NiZn (Cmcm)
functional: DFT (r2SCAN)
volume per atom: 11.9 A^3/atom
measured: NiZn (Pm-3m): volume = 12.30 Å³/atom (diffraction)

CuAl (P2_13)
functional: DFT (r2SCAN)
volume per atom: 13.3 A^3/atom
measured: CuAl (C2/m): volume = 14.03 Å³/atom (diffraction)

NiNbO3 (P-1)
functional: r²SCAN+rVV10
volume per atom: 10.7 A^3/atom

CoRh3 (Pm-3m)
functional: DFT (r2SCAN)
volume per atom: 13.3 A^3/atom

Cs16PbTh7Se24 (Cm)
functional: hybrid DFT (HSE06)
volume per atom: 38.6 A^3/atom

CaScNiGa3 (I-4m2)
functional: DFT (r2SCAN)
volume per atom: 19.4 A^3/atom

TiO(SeO3) (Pnma)
functional: r²SCAN+D4
volume per atom: 13.3 A^3/atom

Ni4GaGe3 (Pm)
functional: DFT (PBEsol)
volume per atom: 13.1 A^3/atom

ScFe2SiC (Cmcm)
functional: DFT (r2SCAN)
volume per atom: 12.4 A^3/atom

Si2Se3S (I212121)
functional: r²SCAN+rVV10
volume per atom: 23.7 A^3/atom

SbB3O6 (C2)
functional: HSEsol
volume per atom: 10.9 A^3/atom

ScNb3O6 (P6_3/mcm)
functional: DFT (PBEsol)
volume per atom: 11.7 A^3/atom

Pb5Ta4O15 (P-3m1)
functional: hybrid DFT (HSE06)
volume per atom: 13.6 A^3/atom

Zr7Nb2N9 (Fm-3m)
functional: DFT (r2SCAN)
volume per atom: 11.8 A^3/atom

Lu5Ge3 (I4/mcm)
functional: DFT (r2SCAN)
volume per atom: 22.9 A^3/atom

orthorhombic neodymium orthoferrite
functional: r²SCAN+U
volume per atom: 11.9 A^3/atom
measured: volume = 11.82 Å³/atom (293 K, diffraction)